Computed values

Within DFT (PBEsol), TaCo2Cu (Fm-3m) is found to have a B_0 of 244 GPa.
As measured, ZnO (Fm-3m) has a bulk modulus of 202.5 GPa (powder, 300 K, high-pressure X-ray diffraction). B1 ZnO was studied in SevenNet-l3i5 (machine-learned potential), where its B_0 equals 172 GPa.
Fe4IrCoSi2 (P-4m2) was studied in SevenNet-l3i5 (machine-learned potential), where its B_0 equals 274 GPa.
TaCuSi (P6_3/mmc) (fixed HfCuSi cell) was studied in r2SCAN meta-GGA, where its B_0 equals 138 GPa.
Hg6SSe2Te3 (Pmm2) was studied in r2SCAN meta-GGA, where its B_0 equals 45 GPa.
Within PET-OMat-S (machine-learned potential), FeCoCl3I (P1) is found to have a B_0 of 5 GPa.
Fe7Ni2 (P-3m1) was studied in EAM (force field), where its B_0 equals 160 GPa.
Ta4AuC2P (P-6m2) was studied in PET-MAD-S 1.6 (machine-learned potential), where its B_0 equals 207 GPa.
Within SevenNet-0 (machine-learned potential), MoCu3RuNi3 (Amm2) is found to have a B_0 of 208 GPa.
CaLa2MnO6 (R-3) was studied in MACE-MPA-0 (machine-learned potential), where its B_0 equals 125 GPa.
Within r2SCAN meta-GGA, BaPdZn3 (Pm-3m) is found to have a B_0 of 60 GPa.
Li2TeF6 (P-31c) was studied in SevenNet-0 (machine-learned potential), where its B_0 equals 35 GPa.